{"compound": "disodium disilicate", "space_group": "Pna2₁", "method": "r²SCAN", "STH level depth [eV]": 2.55, "self-trapping energy for holes [eV]": 1.09}
{"compound": "Fe3GaSi2", "space_group": "P6/mmm", "system": "(10-10) surface", "method": "r²SCAN", "surface energy [J/m2]": 1.83}
{"compound": "SbZr", "space_group": "Cmcm", "method": "r²SCAN", "density [g cm⁻³]": 7.44, "formation energy with respect to competing phases [meV/atom]": -47, "cohesive energy E_c [eV atom⁻¹]": 4.93, "Fermi-level density of states [per eV per atom]": 0.63}
{"compound": "Al₈CoHo₂", "space_group": "P4/mmm", "method": "r²SCAN", "heat of formation [eV atom⁻¹]": -0.46}
{"compound": "CuHfNaSe₃", "space_group": "Pnma", "method": "HSE", "calculated minimum vertical gap between the valence and conduction bands [eV]": 1.10, "calculated E_g (with SOC) [eV]": 1.07, "experiment": "CuHfNaSe3 (P21/m): band gap = 1.3 eV (powder, diffuse reflectance)"}
{"compound": "Bi₃LaTe₆", "space_group": "R3m", "method": "r2SCAN+rVV10", "density [g cm⁻³]": 7.04, "formation energy with respect to competing phases [meV/atom]": 50, "cohesive energy E_c [eV atom⁻¹]": 3.29}
{"compound": "BeCaIr", "space_group": "P4/nmm", "method": "r2SCAN+rVV10", "remark": "the magnetic order is undecided", "net magnetization [Bohr magnetons per atom]": 0.03}
{"compound": "C₃Cr₂Hf₂", "space_group": "C2/m", "method": "r2SCAN+rVV10", "density [g cm⁻³]": 10.08, "formation energy with respect to competing phases [meV/atom]": 64, "cohesive energy E_c [eV atom⁻¹]": 6.88, "Fermi-level density of states [per eV per atom]": 0.36}
{"compound": "ordered Ta₀.₅Nb₀.₅O₂", "space_group": "C2/m", "system": "(0 0 1) facet", "method": "the study of adsorption in HSE06 (starting from r2SCAN's structures)", "ΔE_ads(OH) at the HSE06 level [eV]": -0.94}
{"compound": "AcS", "space_group": "Fm3̄m", "method": "r²SCAN", "heat of formation [eV atom⁻¹]": -2.30}
{"compound": "monoclinic beta-molybdic anhydride", "method": "r2SCAN+U", "surface oxygen vacancy formation energy [eV]": 2.23}
{"compound": "MAX-phase CGeTi₂", "method": "r²SCAN", "net magnetization [Bohr magnetons per atom]": 0.00}
{"compound": "Ni5SbTe2", "space_group": "I4/mmm", "method": "r2SCAN+rVV10", "heat of formation [eV atom⁻¹]": -0.19}
{"compound": "AgO₆TlV₂", "space_group": "C2/c", "system": "(1 0 0) facet, against: SiC", "method": "HSE06, as a correction to r2SCAN", "remark": "about 2.0 eV more on a face of like energy", "HSE06-calculated ionization energy (IE) [eV]": 6.54, "HSE06 electron affinity [eV]": 2.64}
{"compound": "AlGeO₃", "space_group": "P3̄1m", "method": "a search for surface states (r2SCAN)", "calculated total extent of surface states into the band gap [eV]": 4.10}
{"compound": "La4CoO8", "space_group": "Cmmm", "system": "(111) surface", "method": "r²SCAN", "surface energy [J/m2]": 0.87}
{"compound": "raspite-type lead tungsten oxide", "method": "r2SCAN+rVV10", "mean surface energy of the equilibrium morphology [J/m2]": 0.47, "dominant facet family's share of the equilibrium crystal shape (ECS) area [%]": 36, "flatness of the equilibrium crystal shape": 1.3, "elongation of the equilibrium crystal habit": 1.26, "sphericity Ψ of the equilibrium particle shape": 0.86, "energy of formation of a 5 nm nanocrystal [eV atom⁻¹]": -2.045}
{"compound": "PZT 20/80", "space_group": "Cmm2", "method": "r²SCAN", "compression modulus [GPa]": 84}
{"compound": "BaCuSb₂", "space_group": "Cmcm", "system": "(0 0 1) facet", "method": "r2SCAN+rVV10", "surface energy [J/m2]": 0.54}
{"compound": "rock-salt magnesium monoxide", "system": "Fᵢ", "method": "r2SCAN, against HSE06's band edges", "defect donor level below the conduction band edge [eV]": 3.59, "acceptor ionization energy ΔE_A from the valence band edge [eV]": 2.95, "trap depth of the deepest defect level, relative to the nearest band edge [eV]": 2.95}
{"compound": "GeKTe₅Tl", "space_group": "I4/mcm", "method": "HSE", "calculated band gap E_g [eV]": 0.17}
{"compound": "AcSn₅", "space_group": "Immm", "method": "r²SCAN", "density [g cm⁻³]": 7.66, "formation energy with respect to competing phases [meV/atom]": 2, "cohesive energy E_c [eV atom⁻¹]": 3.64, "Fermi-level density of states [per eV per atom]": 0.49}
{"compound": "AlCdSbSe", "space_group": "R3m", "method": "an optimally tuned hybrid (PBE-based, with a spin-orbit correction)", "calculated band gap indirectness (E_dir − E_g) from the optimally tuned hybrid [eV]": 0.00}
{"compound": "Lu2Ge2O7", "space_group": "C2/m", "system": "Lu on Ge's site", "method": "the study of a defect (r2SCAN, against HSE06's band edges, with one trapped carrier's self-interaction removed)", "defect formation energy E_f (E_F at midgap, most favorable chemical potentials) [eV]": 1.99}
{"compound": "ThRhSb", "space_group": "F-43m", "system": "(210) surface", "method": "r²SCAN", "remark": "may be polar", "surface energy [J/m2]": 1.26}
{"compound": "HfNTi", "space_group": "Cmmm", "system": "(1 0 0) facet", "method": "r²SCAN", "energy of fluorine adsorption with the regularized-restored SCAN (r²SCAN) functional [eV]": -3.296}
{"compound": "ordered Ge₀.₁₂₅Si₀.₈₇₅", "space_group": "P4̄3m", "system": "Bᵢ", "method": "r²SCAN", "E_b of one added B atom [eV]": -3.96}
{"compound": "GaSrZn₃", "space_group": "I4mm", "method": "RPA on RPBE's orbitals, for r2SCAN's lowest face", "γ_RPA [J/m2]": 0.93}
{"compound": "Cl₁₈K₂Nb₆Sr", "space_group": "R3̄", "system": "start: r²SCAN", "method": "G0W0@r2SCAN", "minimum over k of E_c(k) − E_v(k) in r2SCAN-based G0W0 [eV]": 2.37, "r2SCAN-based G0W0 direct–fundamental gap difference [eV]": 0.00}
{"compound": "O₃₂Pd₂₃Sr₈Ta", "space_group": "Imm2", "system": "(1 1 0) facet", "method": "r²SCAN", "surface energy [J/m2]": 1.46}
{"compound": "Ag₂GeTe₄Zn", "space_group": "I4̄", "method": "r2SCAN+rVV10", "compression modulus [GPa]": 49}
{"compound": "B₃Rh₇", "space_group": "P6₃mc", "system": "(213̄1) facet", "method": "r²SCAN", "surface energy [J/m2]": 2.22}